Calculated properties

- Ni4CuSe8 in F-43m: DFT-PBEsol energy of formation -0.28 eV per atom
- orthorhombic In2AgSbTe2 in Cmc21: r2SCAN+SOC (remark: doubtful: it includes the strain energy of another functional's geometry) energy of formation -0.25 eV per atom
- alpha-quartz GeO2 in P3121: AM05 (remark: doubtful: it includes the strain energy of another functional's geometry) energy of formation -1.42 eV per atom [lab value: formation enthalpy = -554.6 kJ/mol (at 298 K, by fluorine reaction calorimetry)]
- orthorhombic Au2GeSb in Pmmn: DFT-HSE06 (remark: doubtful: it includes the strain energy of another functional's geometry) energy of formation 0.08 eV per atom